Simulation summary

| compound | space group | case | measured | theory | remark | result |
|---|---|---|---|---|---|---|
| wurtzite ZnSe | P63mc | +1.5% biaxial strain in the (0001) plane | unstrained ZnSe (phase not stated): hole mass = 0.6 m_e (300 K, zincblende and wurtzite not distinguished) | PBEsol | - | hole effective mass (harmonic mean over directions) 0.235 m_0; strain-induced change in total energy 3.746 meV atom⁻¹; average in-plane normal stress (+ tensile, − compressive) 1.889 GPa |
| LaCu₂In | #225 | -4.5% strain along [111], no Poisson relaxation | - | PBEsol | - | D(E) averaged from about 0.2 eV below to about 0.2 eV above EF 0.370 states/eV per atom; mean magnitude of the group velocity on the Fermi surface 5.157 10⁵ m/s; strain-induced change in total energy 17.20 meV atom⁻¹; uniaxial stress (+ tensile, − compressive) -6.891 GPa |
| cubic Ba₂BiTaO₆ | - | - | - | PET-OMat-S (machine-learned potential) | - | volume per atom 16.4 Å³ per atom |
| Ag₂MgPb | #194 | - | - | r2SCAN | - | D(E) averaged from about 0.2 eV below to about 0.2 eV above EF 0.218 states/eV per atom |
| bulk Janus 3R-MoSSe | - | -3% (0001) biaxial strain, out-of-plane dimension fixed | MoSSe (Janus 2H-type monolayer, P3m1): highest zone-centre phonon = 444 cm⁻¹ (monolayer, 10 K, Raman) | MACE-MPA-0+D3(BJ) (machine-learned potential) | without LO-TO splitting | top zone-centre optical mode 450 1/cm |
| Sr₂AlFeO₆ | #123 | - | - | PET-OMat-S (machine-learned potential) | - | lowest optical-branch frequency at the BZ center (negative for an imaginary mode) 110.2 1/cm |
| HfTi₂NbN₄ | #10 | - | - | PET-MAD-S 1.6 (machine-learned potential) | without LO-TO splitting | top zone-centre optical mode 565 1/cm |
| Ta₃Ru₃P₂ | #6 | - | - | r2SCAN | doubtful: it includes the strain energy of another functional's geometry | formation energy from the elements -0.34 eV atom⁻¹ |
| BaMnS₃ | #194 | ferromagnetic configuration | - | r2SCAN | - | magnetic moment per atom 0.60 Bohr magnetons per atom |
| WV₃Si₂Ge₂ | #6 | +3% [010]/[100] shear strain | - | PET-OMAD-S (machine-learned potential) | - | strain-induced change in total energy 0.212 meV atom⁻¹; shearing stress 0.081 GPa |
| RbOH | #63 | +3% [010]/[001] shear strain | - | r2SCAN | - | mean NN distance 1.554 angstrom; shortest Rb–neighbor distance in the first coordination shell 2.735 angstrom; distance from rubidium to the furthest atom in its first coordination sphere 3.204 angstrom |
| Ge4S3SeTe4 | P3m1 | on the lattice of Sn4S3SeTe4 | - | rev-vdW-DF2 | - | calculated Eg 0.00 eV |
| MgGeO₃ | #155 | (0001) in-plane biaxial strain of -1.2% | - | PBEsol | - | strain perpendicular to the (0001) plane 0.703 % |
| alpha-MnTe | #194 | -4.5% strain along [0001], no Poisson relaxation | - | PW91 | doubtful | D(E) averaged from about 0.2 eV below to about 0.2 eV above EF 0.151 states/eV per atom |
| Li2ZnTiH8 | P-1 | +3% uniaxial strain along [001] | - | PBE | - | calculated Eg 1.25 eV |
| SrAu2 | P6/mmm | -1% biaxial strain in the (0001) plane | - | PBE | - | unit-cell parameter a 4.752 angstrom; unit-cell parameter c 3.991 angstrom; volumetric mass density 10.25 g/cc; mean NN distance 2.960 angstrom; shortest Au–neighbor distance in the first coordination shell 2.743 angstrom; distance from gold to the furthest atom in its first coordination sphere 2.743 angstrom |
| Ge₂SSe | #31 | - | - | revTPSS | - | me* 0.59 m_0 |
| MgAl₂CGe | #156 | +2.4% strain along [0001], no Poisson relaxation | - | PET-OMat-S (machine-learned potential) | - | strain-induced change in total energy 2.765 meV atom⁻¹; uniaxial stress (+ tensile, − compressive) 2.362 GPa |
| AlP | #194 | - | AlP (zincblende, F-43m): density = 2.42 g/cm³ (298 K) | PBEsol | - | volumetric mass density 2.478 g/cc; mean NN distance 2.347 angstrom; unit-cell parameter a 4.065 angstrom; unit-cell parameter c 5.427 angstrom; mean P-site bond distance (CN = 5) 2.494 angstrom |
| Pt₂Si | #62 | constrained to the Ni₂Si lattice | - | r2SCAN+rVV10 | - | D(E) averaged from about 0.4 eV below to about 0.4 eV above EF 0.255 states/eV per atom |
| 1T-CrTe₂ | - | - | saturation moment per atom = 0.5667 μB | r2SCAN | - | magnetic moment per atom 0.86 Bohr magnetons per atom |
| GaSe | - | atomically thin sheet, uniaxial Δa/a0 = +1%, with a the shortest lattice vector | - | r2SCAN | - | conduction band minimum below the vacuum level 3.66 eV |
| beta-Ge3N4 | P63/m | - | - | r2SCAN+D3(BJ) | - | calculated minimum vertical band gap 2.389 eV |
| SiGe | #8 | +3% strain along [100], no Poisson relaxation | - | PBE | doubtful: the gap is so narrow that the bands may be crossed or inverted | calculated minimum vertical band gap 0.207 eV |